DFT results

[DFT-PBE] CsBa₂AsBr₂ [P6̄m2, No. 187], under biaxial strain of -0.75% in the (0001) plane: strain energy per atom = 0.662 meV per atom, average in-plane normal stress (+ tensile, − compressive) = -0.338 GPa
[SevenNet-l3i5 (machine-learned potential)] MgZnAl₄O₈ [F4̄3m, No. 216]: VRH shear modulus G = 94.48 GPa, isotropic Young's modulus in the Voigt–Reuss–Hill (VRH) scheme = 242.6 GPa, elastic constant C11 = 263.7 GPa, elastic constant C12 = 148.8 GPa, elastic constant C44 = 131.8 GPa
[DFT-r2SCAN] zinc blende cadmium monosulfide [F4̄3m, No. 216]: VRH shear modulus G = 17.07 GPa, isotropic Young's modulus in the Voigt–Reuss–Hill (VRH) scheme = 46.86 GPa, elastic constant C11 = 73.65 GPa, elastic constant C12 = 55.33 GPa, elastic constant C44 = 25.85 GPa; vs experiment: CdS (P63mc): shear modulus = 15 GPa; CdS (hexagonal, P63mc): Young's modulus = 42 GPa (polycrystal, 293 K)
[optB88-vdW] PtPdTe₂S₂ [Pm, No. 6]: V/N = 22.3 Å³/atom
[DFT-PBE] In₂PSb [P3m1, No. 156], under biaxial strain of -3.6% in the (101̄0) plane: electronic DOS in a window of about ±0.2 eV centered on the Fermi energy = 0.052 states/eV per atom
[GW (G₀W₀@LDA)] wurtzite aluminum monophosphide, ε_biax = -3.6% in the (112̄0) plane, all other strains zero: theoretical energy band gap = 2.29 eV; vs experiment: unstrained AlP (phase not stated): band gap = 2.45 eV (approximate)
[SevenNet-0 (machine-learned potential)] TiTaO₄ [Cmmm, No. 65], ε_biax = +1% in the (100) plane, all other strains zero: strain energy per atom = 3.250 meV per atom, average in-plane normal stress (+ tensile, − compressive) = 4.407 GPa
[DFT-r2SCAN] V2C [P-3m1]: electronic DOS in a window of about ±0.2 eV centered on the Fermi energy = 0.402 states/eV per atom, ⟨v_F⟩ = 2.334 10⁵ m/s
[DFT-PBE] ideal beta-cristobalite germanium(IV) oxide: theoretical energy band gap = 2.60 eV; vs experiment: GeO2 (rutile, P42/mnm): band gap = 4.68 eV (10 K, optical absorption)
[DFT-PBEsol] ScGaN₂ [P3m1, No. 156] (remark: without LO-TO splitting): top zone-centre optical mode = 617 cm-1
[HSE06@PBE] CdZn₅SeTe₅ [P3m1, No. 156], under biaxial strain of +2.4% in the (112̄0) plane: theoretical E_g (direct) = 0.976 eV
[DFT-PBEsol] CsPbBr₂I [P4/mmm, No. 123], ε_[110] = +1.6%, uniaxial: V/N = 43.6 Å³/atom
[DFT-r2SCAN] Hf₃GeO₈ [P4̄2m, No. 111], in the Hf₃ZrO₈ lattice: nearest-neighbor distance averaged over all atoms = 1.971 Å, ⟨d_NN⟩ (Ge site, 4-fold coordination) = 1.797 Å
[DFT-PBE] PbSnSTe [Pmmn, No. 59], under uniaxial strain of +2.4% in the [001] direction, other dimensions fixed (remark: without LO-TO splitting): top zone-centre optical mode = 160 cm-1
[DFT-PBEsol] Ti4Co5Ni [P4/mmm], +0.5% biaxial strain in the (110) plane (remark: doubtful): net magnetization = 0.09 Bohr magnetons per atom
[GFN1-xTB (tight binding)] boron nitride, 2D form, +2.25% in-plane biaxial strain: lowest zone-center optical phonon frequency (negative if imaginary) = 711.3 cm-1